Calculated properties

At the GGA-PBEsol level, Sc2InN3 (space group P-3m1) shows a density of 5.880 g/cm3, a mean nearest-neighbor separation of 2.246 Å, an a of 3.218 Å, a lattice parameter c of 7.769 Å and an average In-site bond length (6 nearest neighbors) of 2.308 Å.

At the GGA-PBE level, InAlAsN (space group Pmm2) (under biaxial strain of +1.5% in the (001) plane, other dimensions fixed) shows a calculated energy gap of 0.00 eV.

According to GGA-PBEsol, ordered W0.5Mo0.5CoAl2 (space group Pmm2) ((001) plane strained biaxially by +1%) (remark: not the ground state) has a magnetization M of 0.12 μ_B/atom.

At the GGA-PBE level, CsCu2Br3 (space group Cmcm) (at the lattice parameters of CsCu2I3) shows a wavenumber of the lowest-lying optical phonon at the Brillouin zone centre (negative if imaginary) of -34.93 cm⁻¹.

At the GGA-PBEsol level, wüstite (FeO) (I4/mmm symmetry prior to optimization) shows a density of 6.222 g/cm3, a mean nearest-neighbor separation of 2.124 Å, an a of 4.249 Å and a shortest interatomic distance involving Fe of 2.124 Å. In experiments on it, the density is 5.8 g/cm³ (293 K) and a = 4.323 Å (wüstite, stoichiometric, made at high pressure).

At the LDA level, AlCl3 (space group R-3) (remark: doubtful) shows a hole eff. mass (directional harmonic avg.) of 2.068 m₀.

At the CHGNet 0.3.0 (machine-learned potential) level, half-Heusler TaFeSb (space group F-43m) (-1.5% uniaxial strain along [110]) shows a strain energy of 0.231 meV atom⁻¹ and a σ (uniaxial, tension positive) of -0.257 GPa.

According to GGA-PBE, Na4PbCTe (space group R3m) (remark: doubtful) has a hole eff. mass (directional harmonic avg.) of 1.488 m₀.

At the r²SCAN level, ScInO3 (space group R32) (-4.5% biaxial strain in the (0001) plane, other dimensions held) shows a calculated energy gap of 4.06 eV.

According to GGA-PBE, Cu2NBr (space group P-4m2) (at the lattice parameters of Cu2NCl) has a mean nearest-neighbor separation of 2.059 Å and an average Br-site bond length (4 nearest neighbors) of 2.526 Å.

According to GFN1-xTB (tight binding), Ti8CN7 (space group Cmmm) (+2% biaxial strain in the (001) plane) has a strain energy of 9.221 meV atom⁻¹ and an average in-plane stress (σxx + σyy)/2 (tensile > 0) of 7.069 GPa.

At the PW91 level, SrLi4CTe (space group R3m) (pressurized to 6 GPa) (remark: doubtful: the gap is so narrow that the bands may be crossed or inverted) shows a calculated lowest direct bandgap of 0.662 eV.

According to PBEsol+SOC, Ru3Pt (space group Imm2) has an electronic density of states near the Fermi level (within about 0.2 eV) of 1.061 states/eV per atom and a Fermi velocity averaged over the Fermi surface of 3.789 10⁵ m/s.

According to PBE+D3, AlB5P6 (space group Amm2) has an average volume per atom of 17.3 Å3/atom.

At the MACE-MPA-0 (machine-learned potential) level, SrCaZr2O6 (space group Fm-3m) shows a Voigt–Reuss–Hill shear modulus of 84.49 GPa, a Young's modulus (Voigt–Reuss–Hill average) of 215.4 GPa, a C11 of 322.2 GPa, a C12 of 77.73 GPa, a C44 of 65.73 GPa and a ν_VRH of 0.275.

According to PET-OMAD-S (machine-learned potential), Li2CuS2 (space group I-4) has a bulk elastic modulus of 48 GPa.

According to r²SCAN, Cr2OSI2 (space group Pmm2) has a maximum atom-resolved spin moment of 3.107 μ_B.

At the GGA-PBEsol level, ordered Hf0.5Zr0.25Ti0.25O2 (space group C222) ((001) plane strained biaxially by +1.5%) (remark: doubtful) shows a hole eff. mass (directional harmonic avg.) of 1.998 m₀.

According to GGA-PBEsol, HgPb3STe3 (space group Pmm2) (remark: doubtful: the gap is so narrow that the bands may be inverted) has a hole eff. mass (directional harmonic avg.) of 0.092 m₀.

According to GGA-PBEsol, CoAl (space group P-6m2) has an electronic density of states near the Fermi level (within about 0.2 eV) of 0.643 states/eV per atom, a Fermi velocity averaged over the Fermi surface of 4.489 10⁵ m/s, a spin polarization around the Fermi energy of -14.21 % and a maximum atom-resolved spin moment of 0.683 μ_B.

At the AM05 level, CsLaHf2Se6 (space group P-6m2) (remark: doubtful: it includes the strain energy of another functional's geometry) shows a formation enthalpy of -1.30 eV per atom.

At the PBEsol+U level, CdV2P4O14 (space group P-1) shows an average volume per atom of 11.8 Å3/atom. Experimentally, it has a volume of 11.79 Å³/atom (diffraction).

According to PW91, ordered Hf0.4Zr0.6O2 (space group I4/mmm) ((001) plane strained biaxially by +1.2%) has a calculated energy gap of 3.21 eV.

According to EAM (force field), Zr2PtNi (space group P4/mmm) (remark: doubtful: it relaxed to a cell whose proportions differ from the given one's by over 8%) has a wavenumber of the lowest-lying optical phonon at the Brillouin zone centre (negative if imaginary) of 100.2 cm⁻¹.